DFT results

| Formula | Space group | experiment | Method | Result |
|---|---|---|---|---|
| intermetallic LaNi₄Ga₆ | P-6m2, No. 187 | - | r2SCAN | CIELAB lightness L* 79; redness (a*) 3; CIE 1976 b* coordinate 8; CIE 1976 a,b chroma 9 |
| C3H5NO3 | P21/c | - | r2SCAN+rVV10 | hole effective mass at 11° from the a* axis 3.5 m_0; effective hole mass along a direction tilted 11° from the c axis 5.2 m_0; hole mass along the b-axis 6.5 m_0 |
| BiFeO(AsO₄) | P-1, No. 2 | - | r2SCAN+U | ⟨V_Bader⟩(Bi) 19.7 Å^3; ⟨V_Bader⟩(Fe) 9.9 Å^3; ⟨V_Bader⟩(As) 7.8 Å^3; ⟨V_Bader⟩(O) 14.2 Å^3 |
| Ag₂ZnSiO₄ | Pc, No. 7 | - | r2SCAN | electron effective mass 0.36 m_0 |
| Gd(SeO₄)Cl | C2/m, No. 12 | - | r2SCAN | electron effective mass along b 3.3 m_0; conduction-band effective mass along c 4.8 m_0; electron effective mass perpendicular to the bc plane 20 m_0 |
| intermetallic Ho₃Ag₄Sn₄ | Immm, No. 71 | - | r2SCAN | average partial charge on holmium by Bader partitioning 1.57 e; average partial charge on silver by Bader partitioning -0.52 e; average partial charge on tin by Bader partitioning -0.66 e |
| SrInI₃ (strontium indium iodide) | Cmcm, No. 63 | - | r2SCAN+rVV10 | energy offset between the first and second valence bands 0.10 eV |
| Li6CuB4O10 | P-1 | - | r2SCAN+U | ⟨V_Bader⟩(Li) 3.1 Å^3; ⟨V_Bader⟩(Cu) 10.4 Å^3; ⟨V_Bader⟩(B) 1.5 Å^3; ⟨V_Bader⟩(O) 16.1 Å^3 |
| NbS2 | R-3m | - | r2SCAN+rVV10 | CIELAB lightness L* 66; redness (a*) 4; CIE 1976 b* coordinate 24; CIE 1976 a,b chroma 24 |
| intermetallic NiPt | P-6m2, No. 187 | Ni0.5Pt0.5 (alloy, Fm-3m): saturation moment per atom = 0.22 μB (average moment per atom) | r2SCAN | saturation magnetization 0.52 T; Fermi-level spin polarization -69 % |
| Tl3RhF7 | P1 | - | r2SCAN+rVV10 shifted to the HSE06 gap | computed offset of the absorption onset above the band gap 0.03 eV; photon energy hν at the 10 per micron onset of direct absorption 0.90 eV; α at 589 nm (direct transitions only) 3.3 per μm; ideal solar conversion efficiency of a 0.5 micron thick PV cell without phonon-assisted absorption 24.7 % |
| intermetallic Ti₆Ni₅Ir | C2/m, No. 12 | - | r2SCAN | average partial charge on titanium by Bader partitioning 1.33 e; average partial charge on nickel by Bader partitioning -1.18 e; average partial charge on iridium by Bader partitioning -2.05 e |